DFT results

Ni$_5$CuGaGe in Pmm2 | r²SCAN | D$_{calc}$ 9.27 g/cm³ | signed distance to the hull of all other phases (positive above) 28 meV per atom | cohesion energy 4.46 eV atom⁻¹ | DOS at E$_F$ 0.50 per eV per atom
LiEuAs in P6$_3$/mmc | r2SCAN+rVV10 | site magnetic moment (max.) 6.86 μ_B | magnetic polarization J 1.25 T | abs((N_↑ − N_↓)/(N_↑ + N_↓)) at E$_F$ 100 % | min(E$_{non}$-FM) − E$_{FM}$ 16 meV per magnetic atom
CaC2 in Pa-3 | GGA-PBE | calculated E$_g$^dir 3.66 eV
TiCoIrPd in Pmmm | r²SCAN | atomic volume 13.8 Å³/atom
AgPdF6 in P-1 | GGA-PBE | atomic volume 14.6 Å³/atom
Na$_4$Cu$_6$O$_5$ in P$\bar{6}$2c | r²SCAN | total magnetic moment per atom 0.00 Bohr magnetons per atom
CsAu(SeO$_4$)$_2$ in C2/m | r²SCAN | D$_{calc}$ 4.99 g/cm³ | signed distance to the hull of all other phases (positive above) -19 meV per atom | cohesion energy 3.45 eV atom⁻¹
LiZr$_2$N$_3$ in C2/m | r²SCAN | D$_{calc}$ 5.45 g/cm³
Cs$_2$HfO$_3$ in Cmcm | GGA-PBE | total magnetic moment per atom 0.00 Bohr magnetons per atom
vacancy-ordered double perovskite Rb$_2$PdCl$_6$ | an optimally tuned hybrid (PBE-based, with a spin-orbit correction) | calculated direct–fundamental bandgap difference (optimally tuned hybrid functional) 0.05 eV
ScZrCl$_6$ in Pmma | HSE | calculated band-gap energy 0.00 eV
Ba2CoFeO6 in I4/mmm | r2SCAN+U | ΔE$_f$ -2.01 eV atom⁻¹
Mn2FeO6 in P2 | HSE | HSE06 band gap 1.79 eV
CoO$_2$H in P2$_1$2$_1$2$_1$ | r2SCAN+rVV10 | atomic volume 6.7 Å³/atom; vs experiment: CoO2H (P63/mmc): volume = 7.77 Å³/atom (diffraction)
NaLiBe$_2$N$_2$ in I4/mcm | r2SCAN+rVV10 | total magnetic moment per atom 0.00 Bohr magnetons per atom
MnZrV2O8 in I-4 | r2SCAN+U (remark: the magnetic order is undecided) | site magnetic moment (max.) 4.32 μ_B | magnetic polarization J 0.00 T | min(E$_{non}$-FM) − E$_{FM}$ 0.0 meV per magnetic atom
alpha-CsSnI$_3$ | HSE | atomic volume 49.1 Å³/atom; vs experiment: CsSnI3 (Pnma): volume = 43.59 Å³/atom (300 K, diffraction)
Cs7(TeO3)2I3 in P-3 | HSE | calculated E$_g$^dir 4.97 eV
Ba(OCN)$_2$ in P2$_1$/m | GGA-PBE | atomic volume 16.7 Å³/atom
cubic TiSnO3 in Pm-3m | r2SCAN+rVV10 | atomic volume 11.9 Å³/atom
Al$_2$VO$_4$ in Imma | r2SCAN+U | D$_{calc}$ 4.17 g/cm³ | signed distance to the hull of all other phases (positive above) 59 meV per atom
CoGa$_2$ in P4/mmm | r²SCAN | D$_{calc}$ 7.52 g/cm³ | signed distance to the hull of all other phases (positive above) -16 meV per atom | cohesion energy 3.67 eV atom⁻¹ | DOS at E$_F$ 0.52 per eV per atom
rutile-type ZrO2 in P42/mnm | r²SCAN | ΔE$_f$ -3.68 eV atom⁻¹; vs experiment: ZrO2 (phase not stated): formation enthalpy = -1097.5 kJ/mol (298 K)
LuZrCl$_7$ in P2$_1$/m | GGA-PBE | ΔE$_f$ -2.01 eV atom⁻¹
Eu$_2$AlSiO$_6$ in P4/mmm | HSE | site magnetic moment (max.) 6.42 μ_B | magnetic polarization J 1.50 T | min(E$_{non}$-FM) − E$_{FM}$ 15 meV per magnetic atom
tetragonal RbO$_2$ | r²SCAN | site magnetic moment (max.) 0.31 μ_B
LaRu$_3$SiB in P$\bar{6}$m2 | r²SCAN | total magnetic moment per atom 0.00 Bohr magnetons per atom
Li$_4$Au$_2$BiSb in Amm2 | r²SCAN | total magnetic moment per atom 0.00 Bohr magnetons per atom
K$_2$Li$_4$Mn$_3$S$_6$ in Cmm2 | r²SCAN | D$_{calc}$ 2.48 g/cm³ | signed distance to the hull of all other phases (positive above) 71 meV per atom | cohesion energy 3.68 eV atom⁻¹
La$_2$ReO$_5$ in I4/m | r²SCAN | ΔE$_f$ -3.07 eV atom⁻¹
PbThCl$_3$F$_3$ in P$\bar{6}$ | HSE | calculated band-gap energy 5.04 eV
CaMg(TeO$_3$)$_2$ in P3m1 | GGA-PBE | ΔE$_f$ -1.80 eV atom⁻¹